We ran SevenNet-0 (machine-learned potential) on NiV (R-3m) and found that its volume is 12 Å³ per atom.
When AgNiB2F8 (P-3m1) is calculated with PBEsol+DMFT, the calculated band gap is 3.0 eV.
When In3B2As5 (Imm2) (-1.5% biaxial strain in the (100) plane) is calculated with DFT-PBEsol, the volume is 21 Å³ per atom.
We ran DFT-HSE06 on AuLaBaTe3 (Cmcm) and found that its calculated band gap is 1.3 eV.
We ran SevenNet-l3i5 (machine-learned potential) on Al2GaIn3As6 (Cm) (remark: without LO-TO splitting) and found that its highest zone-center phonon frequency is 331 cm⁻¹.
When ordered In0.375Ga0.625As (R3m) is calculated with DFT-r2SCAN, the lattice constant a is 4.124 Å, the lattice constant c is 81.11 Å, the density is 5.389 g/cm³, the mean distance to the nearest neighbour is 2.492 Å, the shortest distance from Ga to its first shell of neighbours is 2.445 Å and the longest distance from Ga to its first shell of neighbours is 2.505 Å.
When Pt4Ce3Ge2Si2 (Immm) (at 6 GPa) is calculated with TM, the net magnetic moment is 0.1 μB per atom.
We ran r2SCAN+rVV10 on Al6W2Ta (C222) and found that its volume is 16 Å³ per atom.
When Cr2Ti2N3 (I4/mmm) is calculated with MS-PBEl, the calculated band gap is 0.0 eV.
When Ga4Pb4GeS12 (P-421c) is calculated with GW (G₀W₀@PBE), the calculated band gap is 2.9 eV. In the lab, it shows a band gap of 2.35 eV (tetragonal, approximate).
When cubic perovskite NbBaO3 is calculated with DFT-r2SCAN, the lattice constant a is 4.100 Å, the density is 6.705 g/cm³, the mean distance to the nearest neighbour is 2.220 Å, the shortest distance from Ba to its first shell of neighbours is 2.899 Å and the longest distance from Ba to its first shell of neighbours is 2.899 Å. As measured, it has a = 4.039 Å (diffraction).
We ran DFT-r2SCAN on AlCuV (P4/nmm) (-1.5% biaxial strain in the (100) plane) and found that its density of states within about 0.2 eV of the Fermi level is 0.508 states/eV per atom, its energy relative to the unstrained cell is 4.436 meV/atom and its mean in-plane stress, positive in tension is -3.231 GPa.
We ran PBEsol+DMFT on Rh4AgCu (Amm2) and found that its largest lasting moment of a d shell in the paramagnet is 0.245 μB, its largest instantaneous moment of a d shell is 1.296 μB and its mass enhancement of the quasiparticles is 1.297.
We ran SCAN on VFe2Al (Fm-3m) (-0.5% biaxial strain in the (001) plane) and found that its volume is 11 Å³ per atom.
When C16H4F10N4 (P-1) (at 2 GPa) is calculated with DSH, the calculated band gap is 4.7 eV.
When Fe2MnGe3 (Cmmm) is calculated with PBEsol+SOC, the density of states within about 0.2 eV of the Fermi level is 0.664 states/eV per atom, the largest spin moment on one atom is 2.062 μB and the largest orbital moment on one atom, in size is 0.050 μB.
When Ti2Ta2Nb2C3 (C2/m) is calculated with optB88-vdW, the density of states within about 0.2 eV of the Fermi level is 0.591 states/eV per atom.
We ran PET-OMat-S (machine-learned potential) on RuCs2Cl5Br (I4mm) (+1.5% uniaxial strain along [100], other dimensions held) and found that its energy relative to the unstrained cell is 0.383 meV/atom and its uniaxial stress, positive in tension is 0.236 GPa.
When Zn2Au2Pb3P4 (P-3m1) is calculated with DFT-r2SCAN, the volume is 22 Å³ per atom.
We ran WC on L12 Co3Ti (+1.5% biaxial strain in the (110) plane) and found that its density of states within about 0.2 eV of the Fermi level is 1.240 states/eV per atom, its mean Fermi velocity is 2.327 10⁵ m/s, its spin polarisation near the Fermi level is -56.74 % and its largest spin moment on one atom is 1.075 μB.
We ran DFT-PBEsol on ordered Mg0.25Zn0.75S0.25Te0.75 (R3m) and found that its bulk modulus is 49 GPa.
When C5FeSe5 (C2/c) (+2% biaxial strain in the (100) plane, other dimensions held) is calculated with rVV10, the hole mass (harmonic mean over directions) is 1.117 m_e, the energy relative to the unstrained cell is 1.401 meV/atom and the mean in-plane stress, positive in tension is 0.448 GPa.
When anticotunnite lithia (-0.75% uniaxial strain along [001]) is calculated with PET-MAD-S 1.6+D3(BJ) (machine-learned potential), the energy relative to the unstrained cell is 0.199 meV/atom and the uniaxial stress, positive in tension is -1.196 GPa.
We ran DFT-PBEsol on ZnMg2S2Se (I4mm) and found that its formation energy is -1.1 eV per atom.